{"compound": "Ag4S3", "space_group": "R-3m", "method": "PET-OMat-S (machine-learned potential)", "volume [Å³/atom]": 19.1}
{"compound": "TaW5N6", "space_group": "Cm", "method": "PBE", "volume [Å³/atom]": 10.4}
{"compound": "LuTb4Co2As", "space_group": "I4/mcm", "method": "PBE", "volume [Å³/atom]": 22.7}
{"compound": "ordered Mg0.75Zn0.25S", "space_group": "C2/m", "system": "+2.4% biaxial strain in the (010) plane", "method": "PET-OMat-S (machine-learned potential)", "volume [Å³/atom]": 18.2}
{"compound": "FePtPdNi", "space_group": "Pmmm", "system": "+2% biaxial strain in the (001) plane", "method": "PBE", "volume [Å³/atom]": 13.9}
{"compound": "ordered InSe0.125S0.125Te0.75", "space_group": "Cmm2", "system": "at 3 GPa", "method": "PBE", "volume [Å³/atom]": 28.6}
{"compound": "Ba2TiPbO6", "space_group": "P4/mmm", "method": "PBEsol", "volume [Å³/atom]": 14.1}
{"compound": "Ti2W2CN", "space_group": "I-4m2", "method": "LDA", "volume [Å³/atom]": 12.1}
{"compound": "Ga3AlO6", "space_group": "Cm", "method": "SevenNet-l3i5 (machine-learned potential)", "volume [Å³/atom]": 10.6}
{"compound": "Li2TaAsO6", "space_group": "R3", "method": "MACE-MPA-0 (machine-learned potential)", "volume [Å³/atom]": 10.0}
{"compound": "ZnS", "space_group": "P42/mnm", "method": "PBE", "volume [Å³/atom]": 21.2, "observed": "ZnS (P63mc): volume 19.81 Å³/atom (diffraction)"}
{"compound": "Zn3Sb2", "space_group": "Pn-3m", "system": "at 3 GPa", "method": "WC", "volume [Å³/atom]": 23.6}
{"compound": "diamond-cubic Ge", "space_group": "Fd-3m", "method": "r2SCAN", "volume [Å³/atom]": 22.9, "observed": "volume 22.63 Å³/atom (298 K, diffraction)"}
{"compound": "Cr", "space_group": "Im-3m", "method": "PBEsol", "volume [Å³/atom]": 11.1, "observed": "volume 11.99 Å³/atom (diffraction)"}
{"compound": "LiMgAgSn", "space_group": "F-43m", "method": "PBEsol", "volume [Å³/atom]": 18.3}
{"compound": "HgZnSSe", "space_group": "P3m1", "method": "PBE", "volume [Å³/atom]": 25.2}